Simulation summary

Crystal; Space group; Case; Functional; Remark; Volume [Å^3/atom]; experiment
Rb2AuBr; R3m; -; HSE06 hybrid DFT; -; 43.8; -
Sn2Ge2SSe3; R3m; -; GGA-PBEsol; doubtful: it relaxed to a cell whose proportions differ from the given one's by over 8%; 23.4; -
wurtzite MgTe; -; pressure: 3 GPa; GGA-PBEsol; -; 31.1; MgTe (P63mc) at ambient pressure: volume 32.42 Å³/atom (diffraction)
Sn2Pb5Si; R3m; -; HSE06 hybrid DFT; -; 37.0; -
BaLaNi2As2; P-3m1; -; GGA-PBEsol; -; 21.5; -
Cd3Sc3P3SeS2; Cm; -; GGA-PBEsol; -; 25.4; -
NiAs-type NbS; P63/mmc; -; OFR2; -; 15.4; volume 15.42 Å³/atom (diffraction)
CuHg2InTe4; Cm; -; vdW-DF3-opt1; -; 32.5; -
AlVO4; Cmcm; -; PET-OMAD-S+D3(BJ) (machine-learned potential); -; 10.5; -
CdHgSTe; R3m; -1.2% biaxial strain in the (10-10) plane; rev-vdW-DF2; -; 30.9; -
hcp Cu; -; -; GGA-PBEsol; -; 11.3; Cu (Fm-3m): volume 11.58 Å³/atom (diffraction)
Cu4Si; I4/m; [001] axis strained uniaxially by +0.75%; r2SCAN meta-GGA; -; 11.6; -